tetragonal La1 Nb2 O8 Y1 (I-4); HSE06; atomic volume 13.2 Å^3/atom
orthorhombic lanthanum disulfide (Pma2); r2SCAN; atomic volume 23.1 Å^3/atom [experiment: LaS2 (Pnma): volume 22.93 Å³/atom (diffraction)]
rhombohedral C4 Ta1 Ti1 V2 (R3m); SOGGA11; atomic volume 10.1 Å^3/atom
HfZrO4 (I-4m2), +0.75% biaxial strain in the (001) plane; PET-MAD-S 1.6 (machine-learned potential); atomic volume 14.3 Å^3/atom
Pb2HgSTe2 (Imm2); HISS; atomic volume 30.8 Å^3/atom
cubic Nb1 Rh3 (Pm-3m), +3% equibiaxial strain in (110); WC; atomic volume 15.0 Å^3/atom [experiment: unstrained Nb1 Rh3 (Pm-3m): volume 14.43 Å³/atom (diffraction)]
tetragonal B1 Ca1 Pd3 (P4mm); optPBE-vdW; atomic volume 16.1 Å^3/atom
hexagonal Al1 B1 Cr2 (P63/mmc); PET-OMat-S (machine-learned potential); atomic volume 11.4 Å^3/atom
YAgGe2S4 (P2/m); PBEsol; atomic volume 19.9 Å^3/atom
tetragonal Ag1 Ni2 Zn1 (P4/mmm), at 6 GPa; PBEsol; atomic volume 12.0 Å^3/atom
rock-salt CdS (Fm-3m), +4.5% uniaxial strain along [001]; PBEsol+D3(BJ); atomic volume 19.4 Å^3/atom [experiment: unstrained CdS (F-43m): volume 24.81 Å³/atom (diffraction)]
cubic lithium tungstate (Fd-3m); PET-MAD-S 1.6 (machine-learned potential); atomic volume 10.7 Å^3/atom [experiment: Li2WO4 (C2/c): volume 10.36 Å³/atom (diffraction)]